Simulation summary

1. CuCl2 (cupric chloride) (space group P4/mmm, tetragonal): DFT-LDA volume 23.2 Å³ per atom [lab value: CuCl2 (C2/m): volume 21.92 Å³/atom (diffraction)]
2. GeNbSi5W2 (space group Cm, monoclinic): PET-OMat-S (machine-learned potential) shear modulus (Hill average) 143.2 GPa, Young's modulus (Hill average) 343.7 GPa, Poisson's ratio (Hill average) 0.200, longitudinal speed of sound in a polycrystal 6.633 km/s, transverse speed of sound in a polycrystal 4.064 km/s, elastic Debye temperature 549.9 K
3. FeAl (iron monoaluminide) (space group Pm-3m, cubic): DFT-LDA density of states within about 0.2 eV of the Fermi level 1.076 states/eV per atom, mean Fermi velocity 3.284 10⁵ m/s, spin polarisation near the Fermi level -60.01 %, shear modulus (Hill average) 119.0 GPa, Young's modulus (Hill average) 298.7 GPa, elastic constant C11 306.6 GPa [lab value: Young's modulus 261 GPa (B2)]
4. Zr2S2SeTe, sheet: BLYP ionization potential 4.76 eV
5. S2Se6TaW3 (space group Pm, monoclinic), uniaxial strain ε = +0.75% along [001]: GFN1-xTB (tight binding) volume 18.2 Å³ per atom
6. PdPt3Si2 (space group Amm2, orthorhombic), +1% (010) biaxial strain: WC density of states within about 0.4 eV of the Fermi level 0.186 states/eV per atom
7. CoTi (space group Pm-3m, cubic): rSCAN (remark: not the ground state; doubtful) net magnetic moment 0.44 μB per atom
8. SSeSn, 2D slab, same cell size and shape as WSSe: DFT (PBE) mean distance to the nearest neighbour 2.572 Å, height between the outermost atoms 6.614 Å, mean distance from the Sn site to its 6 nearest neighbours 2.665 Å
9. BrC2Sc3 (space group P-3m1, trigonal): GW (G₀W₀@PBE) computed smallest direct gap 1.035 eV
10. Ag2HgMg3Y3 (space group Amm2, orthorhombic): DFT (r2SCAN) volume 23.6 Å³ per atom
11. HfGeSiO6 (space group P2): SevenNet-l3i5 (machine-learned potential) lowest optical phonon at the zone centre (negative if imaginary) -80.82 cm⁻¹
12. CSTe3 (space group Cm, monoclinic): MACE-MPA-0 (machine-learned potential) (remark: doubtful: it includes the strain energy of another functional's geometry) formation energy 0.70 eV per atom
13. CHfN2Ti2 (space group P3m1, trigonal), -1.2% (0001) biaxial strain: PET-OMat-S (machine-learned potential) volume 10.4 Å³ per atom
14. Al2LuO6Y (space group R32, rhombohedral), +1.5% (10-10) biaxial strain: PET-MAD-S 1.6 (machine-learned potential) (remark: doubtful: the cells may differ in a second way, such as a distortion that only some of them made, so their differences needn't come from the stated change) energy relative to the unstrained cell 1.851 meV/atom, mean in-plane stress, positive in tension 4.045 GPa
15. ordered Sn0.5Ge0.5 (space group R3m, rhombohedral): PET-MAD-S 1.6 (machine-learned potential) volume 29.2 Å³ per atom
16. ordered Ba0.5Ca0.5H2 (space group Pmn21, orthorhombic): DFT (PBEsol) computed band gap 2.13 eV
17. CoNi4Si10 (space group I4/m): PET-OMat-S (machine-learned potential) shear modulus (Hill average) 45.52 GPa, Young's modulus (Hill average) 123.5 GPa, elastic constant C11 195.5 GPa, elastic constant C12 113.7 GPa, elastic constant C13 123.2 GPa, elastic constant C33 184.6 GPa
18. HfN6Nb5 (space group P-6m2, hexagonal): vdW-DF2 volume 11.7 Å³ per atom
19. ordered Si1.5Ge0.5C (space group P3m1, trigonal): DFT (PBE) lattice constant a 3.208 Å, lattice constant c 8.833 Å, density 3.816 g/cm³, mean distance to the nearest neighbour 1.986 Å
20. GaSe (gallium(II) selenide) (space group C2/m, monoclinic): DFT-LDA (remark: doubtful: it relaxed to a cell whose proportions differ from the given one's by over 8%) lowest optical phonon at the zone centre (negative if imaginary) 96.91 cm⁻¹
21. ordered W0.5Mo0.5N (space group Pmm2, orthorhombic), +1% (010) biaxial strain, out-of-plane dimension fixed: DFT (PBE) density of states within about 0.2 eV of the Fermi level 0.515 states/eV per atom, mean Fermi velocity 5.547 10⁵ m/s, energy relative to the unstrained cell 4.948 meV/atom, mean in-plane stress, positive in tension 7.497 GPa
22. N4TaV2Zr (space group R-3m, rhombohedral): PET-OMAD-S (machine-learned potential) volume 9.8 Å³ per atom
23. hexagonal cadmium selenide: MACE-MPA-0+D3(BJ) (machine-learned potential) elastic constant C44 9.58 GPa, Poisson's ratio (Hill average) 0.379, longitudinal speed of sound in a polycrystal 3.296 km/s, transverse speed of sound in a polycrystal 1.453 km/s, elastic Debye temperature 159.0 K [lab value: C44 13.2 GPa (at room temperature, on a single crystal), Poisson's ratio 0.37, longitudinal speed of sound 3.86 km/s (300 K), transverse speed of sound 1.54 km/s (hexagonal, class 6mm, piezoelectrically stiffened shear mode v4D), Debye temperature 180 K]
24. CMo4N3Ti8 (space group P-3m1, trigonal), under an applied pressure of 4 GPa: r2SCAN+SOC computed band gap 0.00 eV